DFT (r2SCAN) run on Cu₃Cs₅I₂Cl₆ (space group Cmcm) finished: r2SCAN gap without the coupling = 2.71 eV [experiment: optical gap = 3.74 eV (orthorhombic, 1D chain structure, single crystal, optical measurement)]
DFT (r2SCAN) run on AuAg₅Pd₆ (space group C2/m) finished: mean Bader basin volume (Pd) = 16.2 Å³, mean Bader basin volume (Ag) = 15.4 Å³, mean Bader basin volume (Au) = 17.9 Å³
r²SCAN+U shifted to the HSE06 gap run on Fe₂Cs₂P₃O₈F₇ (space group Aea2) finished: refractive index at long wavelengths = 1.56, electronic permittivity = 2.43, refractive index at 589 nm = 1.58, birefringence at long wavelengths = 0.029, birefringence at 589 nm = 0.036, Abbe number = 37
DFT (r2SCAN) run on SnNi₂Tb₆ (space group Immm) finished: nearest neighbours (Ni–Ni) = 2.51 Å, nearest neighbours (Tb–Ni) = 2.70 Å, nearest neighbours (Tb–Sn) = 3.07 Å
DFT (r2SCAN) run on Cu₂Pd₅Ta (space group I4/mmm) finished: mean Bader basin volume (Ta) = 12.8 Å³, mean Bader basin volume (Pd) = 15.6 Å³, mean Bader basin volume (Cu) = 11.4 Å³
DFT (r2SCAN) run on C15 Ni₂Pr (remark: metallic, and in good metals electrons carry most of the heat) finished: electronic thermal conductivity by Wiedemann Franz at 300 K = 32 W/(m K), bulk over shear modulus = 3.07, longitudinal sound speed = 4.35 km/s, transverse sound speed = 2.07 km/s, mean sound speed = 2.33 km/s, Debye temperature = 274 K, minimum lattice thermal conductivity = 0.74 W/(m K)
DFT (r2SCAN) run on ScMgIn2 (space group Cmcm) finished: interband ε2 (0.5 eV) = 39, interband ε2 (0.75 eV) = 33, interband ε2 (1 eV) = 44, interband ε2 (1.25 eV) = 36, interband ε2 (1.5 eV) = 34, interband ε2 (2 eV) = 23
DFT (r2SCAN) run on ScZr14Ti (space group Amm2) finished: magnetisation = 0.022 T, spin polarisation at Fermi level = 2 %
DFT (r2SCAN) run on Ti₃FeCu₂S₈ (space group R3̄m) finished: mean Bader basin volume (Cu) = 13.3 Å³, mean Bader basin volume (Fe) = 10.1 Å³, mean Bader basin volume (Ti) = 9.0 Å³, mean Bader basin volume (S) = 23.1 Å³
DFT (r2SCAN) run on NaCl-type thorium monophosphide finished: colour CIELAB (L*) = 51, colour CIELAB (a*) = 1, colour CIELAB (b*) = -12, colour CIELAB (C*) = 12
DFT (r2SCAN) run on Pd₂Ca₂Sb (space group C2/c) finished: volume = 22 Å³ per atom
DFT (r2SCAN) run on ordered Mg₀.₅Zn₀.₅Ga₃ (space group P4/mmm) finished: mean Bader charge (Mg) = 1.49 e, mean Bader charge (Zn) = -0.06 e, mean Bader charge (Ga) = -0.24 e
r²SCAN + spin-orbit coupling run on Zn₂CaNa₂Se₄ (space group C2/m) finished: valence spin splitting = 0.00 meV, valence spin splitting coefficient α = 0.00 eV Å, conduction spin splitting = 0.00 meV, conduction spin splitting coefficient α = 0.00 eV Å
DFT (r2SCAN) run on Rb₂H₅B (space group Imm2) finished: mean electron effective mass = 1.30 electron masses
DFT (r2SCAN) run on Li₃B₅O₁₀H₂ (space group P4₁2₁2) finished: hole mass (in the ab plane) = 21 m_e, hole mass (along c) = 39 m_e
hybrid DFT (HSE06) run on PdFr₂P (space group Amm2) finished: sizes of the largest moments within atomic spheres (Pd) = 0.24 μB, sizes of the largest moments within atomic spheres (P) = 0.20 μB